DFT results

Zr6HfAl (space group P-6m2), on the lattice of Ti6HfAl
functional: r²SCAN
computed bandgap: 0.00 eV

ZrRhP (space group F-43m)
functional: GW (G0W0 from HSE06)
computed bandgap: 2.03 eV

wurtzite cadmium sulphide
functional: TASK
computed bandgap: 2.72 eV
experiment: band gap = 2.42 eV

ScZr4 (space group I4/m)
functional: HSE
computed bandgap: 0.00 eV

GeSe2 (space group R-3m), on the lattice of HfSe2
functional: HSE06+D3(BJ)
remark: doubtful
computed bandgap: 0.29 eV
experiment: unstrained GeSe2 (amorphous): optical gap = 2.18 eV (298 K, Tauc gap)

Al2B2P3Sb (space group R3m)
functional: HISS
computed bandgap: 1.47 eV

PdSiS3 (space group C2/m), -1.5% uniaxial strain along [010]
functional: rVV10
computed bandgap: 1.05 eV

ordered Ta0.5Nb0.5As2 (space group Cm), uniaxial strain ∥ [001]: -3%
functional: HISS+SOC
computed bandgap: 0.00 eV

Ag2AuTlTiS4 (space group P-42m)
functional: HSE
computed bandgap: 2.09 eV

PtNiCoAl3 (space group P4mm)
functional: HSE
computed bandgap: 0.00 eV

Cs2Li4BiSb (space group Pmm2)
functional: r²SCAN
computed bandgap: 0.98 eV

Pt2GeO6 (space group C2/m)
functional: HSE
computed bandgap: 3.24 eV

Sc4Pt4Bi3Sb (space group P-43m)
functional: r2SCANh
remark: doubtful: the k-mesh, or the interpolation on it, may be too coarse
computed bandgap: 0.16 eV

Cr3Si-type Mo3Sn, biaxially strained by -2% in the (001) plane
functional: r2SCAN+D3(BJ)
computed bandgap: 0.00 eV

Mo2GaC (space group R3m)
functional: HSE
computed bandgap: 0.00 eV
experiment: Mo2GaC (P63/mmc): band gap = 0 eV (a metal, no gap)

MgTe (magnesium telluride) (space group P3m1)
functional: GW (G0W0 from PBE)
computed bandgap: 3.62 eV
experiment: MgTe (F-43m): band gap = 3.6 eV